## Sn2Ge2SSe3 [Pm], -2.4% uniaxial strain along [100]
PBEsol0 results
theoretical direct gap E<sub>g</sub>,dir: 1.860 eV

## Mo<sub>4</sub>SSe<sub>7</sub> [Pm], uniaxial [100] strain of -1.2%
HSE06@PBE results
theoretical direct gap E<sub>g</sub>,dir: 1.453 eV

## CuGaSSe [Cc], under an applied pressure of 8 GPa
RPBE results
theoretical direct gap E<sub>g</sub>,dir: 1.069 eV
observed: CuGaSSe (I-42d) at ambient pressure: band gap 2.08 eV (experimental value quoted from Samanta)

## LiAgCl<sub>2</sub> [R-3m], uniaxially strained by +1.6% along [1-100], zero transverse strain
HSE06@PBE results
theoretical direct gap E<sub>g</sub>,dir: 4.536 eV